[rev-vdW-DF2] Ge [P-3m1], P substituting for Ge, under -2% of biaxial strain in the (0001) plane, 1 in 36: calculated HOMO-LUMO gap = 0.000 eV
[r2SCAN+D4] 4H-CdI2 [P63mc], sheet, 1 layer: ionization potential = 6.64 eV
[rev-vdW-DF2] VHfTe4 [P2/m], Bi incorporated on the vanadium sublattice (Bi_V), 1/4 substitution: energy of substitution = 1.08 eV
[PBE] FeMnSe2 (11-20) [P-3m1], film 7.6 angstroms in thickness: D(E) averaged from about 0.2 eV below to about 0.2 eV above E_F = 0.951 states/eV per atom, near-E_F spin polarization = -0.62 %, largest local magnetic moment (spin contribution) = 3.760 Bohr magnetons
[r²SCAN] Nb3TiC2N2 (11-20) [P-6m2], film 4.6 angstroms in thickness: D(E) averaged from about 0.2 eV below to about 0.2 eV above E_F = 0.776 states/eV per atom
[SevenNet-l3i5 (machine-learned potential)] h-Al2Ti (0 1 0), film 6.1 angstroms in thickness: E_surf = 1.52 J m-2
[PBEsol] MoW3Se4Te3S [Pm] (remark: doubtful: it includes the strain energy of another functional's geometry): mixing energy relative to W3MoSe4Te4 and W3MoSe4S4 in the Pm structure = 15.74 meV/atom
[LDA] CoLuTeSe (11-20) [P3m1], film 7.5 angstroms in thickness: workfunction = 4.17 eV
[LAK] NbTa2N3 [P-6], Pb incorporated on the Ta sublattice (PbTa) (3-fold site), 1/12 substitution (remark: doubtful: it includes the strain energy of another functional's geometry): energy of substitution = 6.07 eV
[LDA] ZrHfS3Te [Cm], freestanding sheet, 3-layer slab (remark: doubtful): workfunction = 5.30 eV
[PBE+D3(BJ)] Sb2SeTe2 [R3m], freestanding sheet, 2-layer slab: calculated E_g = 0.36 eV; vs measured: bulk Sb2SeTe2 (alloy, R-3m): band gap 0.24 eV (300 K, infrared transmission)
[PBEsol] Ti3WTe6S2, sheet: average nearest-neighbor distance = 2.552 Å, vertical height h between the lowest and highest atoms = 3.821 Å, unit-cell edge length a = 6.905 Å, b-axis lattice constant = 12.19 Å, mean separation ⟨d⟩ between tungsten and its 6 closest neighbors = 2.675 Å, mean separation ⟨d⟩ between titanium and its 6 closest neighbors = 2.670 Å